AuCd<sub>5</sub> (P-62m, No. 189)
functional: DFT (r2SCAN)
ρ<sub>ph</sub>(300 K) in the ab plane: 8.650 μΩ·cm
ρ<sub>c</sub> (phonon-limited, 300 K): 5.913 μΩ·cm
electron-phonon coupling constant λ: 0.318
electronic MFP λ<sub>e</sub> (T = 300 K): 19.33 nm

9R-ZnS
functional: DFT (r2SCAN)
maximum zone-centre vibrational frequency of the computational cell: 339.3 cm⁻¹

Al2TeSe (C2)
functional: hybrid DFT (HSE06)
D(E) averaged from about 0.4 eV below to about 0.4 eV above E<sub>F</sub>: 0.343 states/eV per atom
ΔH<sub>mix</sub> relative to AlTe (Fm-3m) and AlSe (Fm-3m): 15.51 meV atom⁻¹

W2Se3Te (P3m1), +1.5% biaxial strain in the (0001) plane
functional: r2SCAN+rVV10
energy difference ΔE with respect to the unstrained lattice: 6.484 meV atom⁻¹
average in-plane stress (tensile positive): 3.104 GPa

Zr<sub>2</sub>TaRh (P4/mmm, No. 123)
functional: hybrid DFT (HSE06)
remark: without LO-TO splitting
maximum zone-center phonon frequency (no LO-TO splitting): 212 cm⁻¹

Ag<sub>2</sub>CdSnS<sub>2</sub>Se<sub>2</sub> (Fmm2, No. 42)
functional: optB86b-vdW
remark: doubtful: it includes the strain energy of another functional's geometry
ΔH<sub>f</sub>: -0.34 eV atom⁻¹

Ag<sub>3</sub>Al (I4/mmm, No. 139)
functional: MS-PBEl
theoretical VBM–CBM gap: 0.00 eV

ordered Y<sub>2</sub>In<sub>1.5</sub>Ga<sub>0.5</sub>Se (Pm, No. 6), +0.8% axial strain in the [010] direction
functional: DFT (r2SCAN)
lowest zone-center optical phonon frequency (negative if imaginary): 57.32 cm⁻¹

ordered In<sub>0.25</sub>Ga<sub>0.5</sub>Al<sub>0.25</sub>As (C2/m, No. 12)
functional: r2SCAN+SOC
D(E) averaged from about 0.2 eV below to about 0.2 eV above E<sub>F</sub>: 0.350 states/eV per atom

Zr<sub>2</sub>VAl<sub>3</sub> (R-3m, No. 166)
functional: PET-OMat-S (machine-learned potential)
ΔH<sub>f</sub>: -0.41 eV atom⁻¹

OsRu3Se8 (R-3)
functional: DFT (LDA)
remark: doubtful: it includes the strain energy of another functional's geometry
ΔH<sub>mix</sub> relative to RuSe<sub>2</sub> (Pa-3) and OsSe<sub>2</sub> (Pa-3): -0.944 meV atom⁻¹

La<sub>2</sub>CoIrGe<sub>2</sub> (P-4m2, No. 115)
functional: hybrid DFT (HSE06)
D(E) averaged from about 0.4 eV below to about 0.4 eV above E<sub>F</sub>: 0.493 states/eV per atom
spin polarisation near the Fermi level: 12.91 %
highest spin moment of any atom: 1.780 μB

NbSn<sub>2</sub> (I4/mmm, No. 139)
functional: DFT (r2SCAN)
atomic volume: 20.7 Å³ per atom
lab value: NbSn2 (Fddd): volume = 22.19 Å³/atom (diffraction)

Zr3GeO8 (I-42m), +2% biaxial strain in the (110) plane
functional: DFT (PBEsol)
lowest zone-center optical phonon frequency (negative if imaginary): 109.3 cm⁻¹
mean clamped-ion dielectric constant: 5.254
directionally averaged long-wavelength refractive index: 2.292

ordered In<sub>0.5</sub>Ga<sub>0.5</sub>Se<sub>0.75</sub>Te<sub>0.25</sub> (Cm, No. 8), -1% isotropic strain within the (100) plane
functional: r2SCAN+D3(BJ)
lowest zone-center optical phonon frequency (negative if imaginary): 44.12 cm⁻¹

TaAl (P2<sub>1</sub>3, No. 198)
functional: DFT (LDA)
atomic volume: 16.5 Å³ per atom

Hf<sub>2</sub>InC (R3m, No. 160)
functional: r2SCAN+rVV10
D(E) averaged from about 0.2 eV below to about 0.2 eV above E<sub>F</sub>: 0.227 states/eV per atom
Fermi-surface average of v<sub>F</sub>: 6.657 10⁵ m/s

ordered Ga<sub>0.4</sub>Al<sub>0.6</sub>N (Imm2, No. 44)
functional: rMGGAC
remark: doubtful: the run may have ended in a false, metastable or unconverged electronic or spin state
CBM effective mass: 0.38 mₑ

SrIr<sub>3</sub>B<sub>2</sub> (P6/mmm, No. 191)
functional: DFT (r2SCAN)
ΔH<sub>f</sub>: -0.57 eV atom⁻¹

layered perovskite K<sub>2</sub>SrTa<sub>2</sub>O<sub>7</sub>, under 9 GPa pressure
functional: DFT (PBEsol)
remark: without LO-TO splitting
maximum zone-center phonon frequency (no LO-TO splitting): 836 cm⁻¹

Fe<sub>4</sub>Zn<sub>3</sub>GaAl<sub>4</sub> (Imm2, No. 44)
functional: DFT (PBEsol)
Zn–neighbour distance averaged over the 14 closest atoms: 2.720 Å

CoGe<sub>2</sub> (Fm-3m, No. 225)
functional: DFT (LDA)
atomic volume: 14.2 Å³ per atom

Mg<sub>3</sub>Nb<sub>2</sub>O<sub>8</sub> (C2/m, No. 12), ε = -4.5% along [001], all other strain components zero
functional: DFT (r2SCAN)
remark: without LO-TO splitting
maximum zone-center phonon frequency (no LO-TO splitting): 873 cm⁻¹

Pd<sub>3</sub>CuZn<sub>2</sub> (P4/mmm, No. 123)
functional: HSE12s
lowest zone-center optical phonon frequency (negative if imaginary): 95.70 cm⁻¹

RbLi2SeCl (I4mm)
functional: LAK
ΔH<sub>f</sub>: -1.70 eV atom⁻¹

SrPb<sub>5</sub>Te<sub>6</sub> (C2/m, No. 12), +4.5% isotropic strain within the (010) plane
functional: DFT (r2SCAN)
unit-cell edge length a: 8.412 Å
cell parameter along the b axis: 13.52 Å
length of lattice vector c: 8.407 Å
density: 6.960 g cm⁻³
nearest-neighbor distance averaged over all atoms: 3.279 Å
shortest bond length from Sr to its first coordination sphere: 3.351 Å

α-PbO2-type GeO<sub>2</sub>, -1.5% isotropic strain within the (001) plane
functional: PET-MAD-S 1.6+D3(BJ) (machine-learned potential)
atomic volume: 8.9 Å³ per atom
lab value: unstrained GeO2 (P42/mnm): volume = 9.22 Å³/atom (diffraction)

MgVCl<sub>6</sub> (R-3, No. 148)
functional: PBEsol+U
D(E) averaged from about 0.2 eV below to about 0.2 eV above E<sub>F</sub>: 0.496 states/eV per atom
spin polarisation near the Fermi level: 100 %
highest spin moment of any atom: 1.305 μB

ordered Si<sub>0.5</sub>Ge<sub>0.5</sub>O<sub>2</sub> (I-4, No. 82), periodic 1/1 multilayer
functional: HSE06+BSE
binding energy E<sub>bind</sub> of the lowest momentum-direct exciton: 1.425 eV
lowest bright exciton energy: 5.954 eV
refractive index n at 589 nm with electron-hole interaction: 1.621

Ti<sub>2</sub>ZnAl<sub>3</sub> (R-3m, No. 166)
functional: DFT (PBEsol)
ΔH<sub>f</sub>: -0.35 eV atom⁻¹

MgCuAl (Imma)
functional: PET-OMAD-S (machine-learned potential)
atomic volume: 15.5 Å³ per atom

SrNi<sub>2</sub>As<sub>2</sub> (I4/mmm, No. 139), -1.5% isotropic strain within the (100) plane
functional: DFT (PBEsol)
lowest zone-center optical phonon frequency (negative if imaginary): -29.22 cm⁻¹